1. tetragonal HgAl₂Se₄ [I4̄2m, tetragonal]: DFT-r2SCAN formation energy from the elements -0.81 eV/atom
2. tetragonal HfZrO₄ [I4₁md, tetragonal]: r²SCANh formation energy from the elements -3.75 eV/atom
3. monoclinic LiCu₂O₂ [C2/m, monoclinic]: DFT-r2SCAN formation energy from the elements -1.10 eV/atom [observed: LiCu2O2 (Pnma): formation enthalpy = -1.152 eV/atom (powder, 298 K, HCl solution calorimetry at room temperature)]
4. Na2FeO3 [C2/m]: r²SCAN+U formation energy from the elements -1.63 eV/atom